{"formula": "AgSnMnTe3", "case": "(001)-oriented film, film thickness ~9 Å, plane indexed on the ordered lattice", "xc": "MS-B86bl", "density of states within about 0.2 eV of the Fermi energy [states/eV per atom]": 0.227, "spin polarization near EF [%]": 92.10, "maximum local spin moment [Bohr magnetons]": 3.982}
{"formula": "monoclinic Pb3Zn2S2Te3(0 1 0) surface", "sg": "Cm", "case": "6.1 Å thick film", "xc": "DFT-PBEsol", "electron affinity (EA) [eV]": 4.6}
{"formula": "Zn2NI", "sg": "Pnma", "case": "(100) surface, 9.5 Å film", "xc": "hybrid DFT (HSE06)", "surface formation energy [J/m^2]": 0.5}
{"formula": "orthorhombic La3IrO7", "sg": "Cmcm", "xc": "N12", "net magnetization [μB/atom]": 0.2}
{"formula": "In4Fe3RuGa4", "sg": "Imm2", "xc": "DFT (r2SCAN)", "density of states within about 0.4 eV of the Fermi energy [states/eV per atom]": 0.489, "spin polarization near EF [%]": -33.95, "maximum local spin moment [Bohr magnetons]": 2.193}
{"formula": "tetragonal Ta8Rh2GaSn", "sg": "P422", "xc": "hybrid DFT (HSE06)", "ΔHf [eV per atom]": -0.2}
{"formula": "triclinic CuAg3Hg2Sn2S4Se4", "sg": "P1", "xc": "DFT (r2SCAN)", "ΔHf [eV per atom]": -0.3}
{"formula": "PtAuAl2", "sg": "P21/c", "xc": "PET-OMat-S (machine-learned potential)", "GH [GPa]": 35.72, "polycrystalline Young's modulus (Hill) [GPa]": 97.35, "frequency of the highest optical mode at Γ in the computed cell [1/cm]": 348.7, "isotropic Poisson ratio (VRH)": 0.363, "longitudinal sound speed in the polycrystalline material [km s⁻¹]": 3.883, "polycrystalline transverse sound velocity [km s⁻¹]": 1.802}
{"formula": "perovskite YbVO3", "xc": "DFT-PBEsol", "spin polarization near EF [%]": 55.72}
{"formula": "cubic YScIr6B", "sg": "F-43m", "xc": "hybrid DFT (HSE06)", "ΔHf [eV per atom]": -0.8}
{"formula": "orthorhombic HfNAt", "sg": "Pmmn", "case": "nanosheet, 1-layer", "xc": "HSE06+D3", "valence band maximum below the vacuum level [eV]": 5.6}
{"formula": "V3CoNi2Si3", "sg": "P3m1", "case": "neutral Ni vacancy (next to 1 Si and 7 V), 36-atom cell", "xc": "DFT (r2SCAN)", "mean radial shift ⟨Δr⟩ of the defect's first neighbours (negative if inward) [angstrom]": -0.224, "largest displacement of a host atom [angstrom]": 0.377}
{"formula": "VSiTe", "sg": "P4/nmm", "case": "Se substituting for Te, 1 in 8", "xc": "PET-OMat-S (machine-learned potential)", "remark": "doubtful: it includes the strain energy of another functional's geometry", "substitution energy [eV]": -0.5}
{"formula": "tetragonal TaPd6Bi", "sg": "P4/mmm", "case": "neutral V_Ta center, vs. pure elements, 32 atoms/cell", "xc": "optB88-vdW", "remark": "doubtful: it includes the strain energy of another functional's geometry", "defect formation energy [eV]": 1.4}
{"formula": "rhombohedral Li4ZnN2", "sg": "R-3m", "xc": "mBEEF", "electron effective mass m* [mₑ]": 0.65}
{"formula": "monoclinic Co8PdPtNi4", "sg": "Pm", "xc": "DFT (r2SCAN)", "density [g/cm^3]": 10.38, "nearest-neighbor distance averaged over all atoms [angstrom]": 2.470, "cell length a [angstrom]": 4.410, "unit cell dimension b [angstrom]": 2.544, "c-axis lattice parameter [angstrom]": 14.45, "β (conventional cell) [°]": 95.83}
{"formula": "hexagonal Zr2RuGa3", "sg": "P6_3/mmc", "xc": "PET-OMat-S (machine-learned potential)", "average volume per atom [Å³/atom]": 17}
{"formula": "tetragonal Hf4PdCu(1 1 0) surface", "sg": "P4/mmm", "case": "6.7 Å thick film", "xc": "DFT (r2SCAN)", "surface formation energy [J/m^2]": 2.0}
{"formula": "tetragonal Fe5AlSi4(1 0 1) surface", "sg": "P4/mmm", "case": "10.8 Å thick film", "xc": "DFT (r2SCAN)", "net magnetization [μB/atom]": 0.4}
{"formula": "orthorhombic VAu6Cu", "sg": "Pmmm", "case": "Ag_Cu center, sublattice concentration 1/4", "xc": "MACE-MPA-0 (machine-learned potential)", "substitution energy [eV]": -0.2}
{"formula": "RbK5As2", "sg": "P3m1", "xc": "DFT-PBEsol", "remark": "doubtful: the gap is so narrow that the bands may be crossed or inverted", "calculated band gap Eg [eV]": 0.1}
{"formula": "NbFeNi2", "sg": "I4/mmm", "xc": "PET-OMat-S (machine-learned potential)", "GH [GPa]": 84.32, "polycrystalline Young's modulus (Hill) [GPa]": 214.9, "elastic tensor component C11 [GPa]": 214.9, "elastic tensor component C12 [GPa]": 127.3, "elastic tensor component C13 [GPa]": 122.2, "elastic tensor component C33 [GPa]": 260.6}
{"formula": "monoclinic Zn3Ta2O8", "sg": "C2/c", "xc": "hybrid DFT (HSE06)", "calculated largest spacing between adjacent energy levels near the Fermi level [eV]": 5.405, "calculated energy of the lowest unoccupied state relative to the highest occupied state [eV]": 5.405, "measured": "band gap 4.5 eV (powder, UV-Vis diffuse reflectance)"}
{"formula": "trigonal Au2Ag7", "sg": "P-31m", "xc": "r2SCAN+D4", "calculated band gap Eg [eV]": 0.0}
{"formula": "orthorhombic YCu4Ga", "sg": "Cmmm", "case": "In_Ga center, sublattice concentration 1/6", "xc": "hybrid DFT (HSE06)", "substitution energy [eV]": 0.6}
{"formula": "trigonal Al2BP2As(11-20) surface", "sg": "P3m1", "case": "5.5 Å thick film", "xc": "hybrid DFT (HSE06)", "calculated band gap Eg [eV]": 0.2}
{"formula": "orthorhombic CuIrGeS4", "sg": "Imma", "case": "neutral S_Ir center, vs. pure elements, 28 atoms/cell", "xc": "DFT (LDA)", "remark": "doubtful: it includes the strain energy of another functional's geometry", "defect formation energy [eV]": 2.9}
{"formula": "orthorhombic Ca2In3(1 0 0) surface", "sg": "Fdd2", "case": "10.8 Å thick film", "xc": "DFT-PBEsol", "density of states within about 0.2 eV of the Fermi energy [states/eV per atom]": 0.661}
{"formula": "orthorhombic Ti4W4Co4Ni3Pt", "sg": "Immm", "xc": "DFT (r2SCAN)", "average distance from Ni to its 12 nearest neighbors [angstrom]": 2.642}
{"formula": "cubic NbFe2In", "sg": "Fm-3m", "case": "neutral In_Nb center, vs. pure elements, 32 atoms/cell", "xc": "DFT (LDA)", "remark": "doubtful: it includes the strain energy of another functional's geometry", "defect formation energy [eV]": 1.5}
{"formula": "CuI", "sg": "P-3m1", "case": "sheet, 1 layer", "xc": "SCAN", "electron effective mass m* [mₑ]": 0.32}
{"formula": "rhombohedral RbAu3Si", "sg": "R3m", "xc": "DFT (r2SCAN)", "average volume per atom [Å³/atom]": 23}